We ran optB86b-vdW on CrVO4-type InPO4 (Cmcm) and found that its E<sub>f</sub> is -2.12 eV atom⁻¹.
We ran DFT-r2SCAN on CaBi<sub>2</sub>O<sub>4</sub> (I4/mmm) and found that its E<sub>f</sub> is -1.82 eV atom⁻¹.
When NiCd (P4/mmm) is calculated with DFT-r2SCAN, the E<sub>f</sub> is 0.08 eV atom⁻¹.
When KCO<sub>2</sub>(NO<sub>3</sub>) (P1) is calculated with DFT-r2SCAN, the E<sub>f</sub> is -1.15 eV atom⁻¹.
When Y<sub>2</sub>NiCoO<sub>6</sub> (R-3) is calculated with r²SCAN+U, the E<sub>f</sub> is -2.51 eV atom⁻¹.
When Hg<sub>2</sub>SnF<sub>6</sub> (I4/mmm) is calculated with DFT-r2SCAN, the E<sub>f</sub> is -1.84 eV atom⁻¹.
We ran DFT-r2SCAN on TiO (Fm-3m) and found that its E<sub>f</sub> is -2.51 eV atom⁻¹. Measurements on it find a formation enthalpy of -517 kJ/mol (NaCl type).
We ran DFT-r2SCAN on Li5NiN2 (Pmmm) and found that its E<sub>f</sub> is -0.40 eV atom⁻¹.
When Ti<sub>2</sub>Al<sub>3</sub> (Fdd2) is calculated with DFT-r2SCAN, the E<sub>f</sub> is -0.42 eV atom⁻¹.
When Rb<sub>2</sub>Po<sub>2</sub>O<sub>5</sub> (P2<sub>1</sub>/c) is calculated with DFT-r2SCAN, the E<sub>f</sub> is -1.35 eV atom⁻¹.
When Ba2PtGa (Amm2) is calculated with DFT-r2SCAN, the E<sub>f</sub> is -0.68 eV atom⁻¹.
When IrSbSe (Pca2<sub>1</sub>) is calculated with DFT-r2SCAN, the E<sub>f</sub> is -0.55 eV atom⁻¹.
We ran DFT-r2SCAN on CaCd2In (Fm-3m) and found that its E<sub>f</sub> is -0.30 eV atom⁻¹.
We ran r²SCAN+rVV10 on MgIn<sub>2</sub>Cl<sub>4</sub> (I4/mmm) and found that its E<sub>f</sub> is -1.49 eV atom⁻¹.
We ran DFT-r2SCAN on BaHfS<sub>3</sub> (P6<sub>3</sub>mc) and found that its E<sub>f</sub> is -2.08 eV atom⁻¹.
When YBi<sub>2</sub>O<sub>3</sub>Cl<sub>3</sub> (Pmmn) is calculated with r²SCAN+D4, the E<sub>f</sub> is -2.16 eV atom⁻¹.
We ran DFT-r2SCAN on AgOsO2Cl2 (Amm2) and found that its E<sub>f</sub> is -0.82 eV atom⁻¹.
When Ba<sub>2</sub>ScVO<sub>6</sub> (Fm-3m) is calculated with DFT-r2SCAN, the E<sub>f</sub> is -3.22 eV atom⁻¹.
We ran r²SCAN+rVV10 on RbN<sub>3</sub> (Cmcm) and found that its E<sub>f</sub> is -0.22 eV atom⁻¹. As measured, RbN3 (I4/mcm) has a formation enthalpy of -0.29 kJ/mol.
When ReAuP<sub>4</sub> (C2/m) is calculated with DFT-r2SCAN, the E<sub>f</sub> is -0.14 eV atom⁻¹.
We ran DFT-r2SCAN on YHfSb (I4/mmm) and found that its E<sub>f</sub> is -0.83 eV atom⁻¹.
When matlockite-type SrIF is calculated with r²SCAN+rVV10, the E<sub>f</sub> is -3.17 eV atom⁻¹.
When NiSe<sub>2</sub> (P-3m1) is calculated with r²SCAN+rVV10, the E<sub>f</sub> is -0.34 eV atom⁻¹. Experiment gives NiSe2 (Pa-3) a formation enthalpy of -109 kJ/mol (give or take 0.044, at 298 K).
We ran r²SCAN+rVV10 on LaRu<sub>2</sub>Ge<sub>2</sub> (I4/mmm) and found that its E<sub>f</sub> is -0.74 eV atom⁻¹.
When AgBr (R-3m) is calculated with vdW-DF-cx, the E<sub>f</sub> is -0.24 eV atom⁻¹. In the lab, AgBr (bromargyrite, Fm-3m) shows a formation enthalpy of -100.4 kJ/mol, or -0.5203 eV/atom (298 K).
We ran DFT-r2SCAN on MoZn<sub>3</sub> (Pm-3m) and found that its E<sub>f</sub> is -0.08 eV atom⁻¹.
We ran DFT-r2SCAN on Pd<sub>2</sub>CdTe (I4/mmm) and found that its E<sub>f</sub> is -0.24 eV atom⁻¹.
We ran r²SCANh on NaLi<sub>3</sub>H<sub>4</sub> (Cmmm) and found that its E<sub>f</sub> is -0.39 eV atom⁻¹.
We ran DFT-r2SCAN on KNa2In2As3 (P-4m2) and found that its E<sub>f</sub> is -0.47 eV atom⁻¹.
We ran r²SCAN+U on Cs2KSbF6 (R3m) and found that its E<sub>f</sub> is -2.81 eV atom⁻¹.
We ran DFT-r2SCAN on NaIn(OH)<sub>4</sub> (P1) and found that its E<sub>f</sub> is -1.38 eV atom⁻¹.
When VPd2 (Immm) is calculated with DFT-r2SCAN, the E<sub>f</sub> is -0.31 eV atom⁻¹.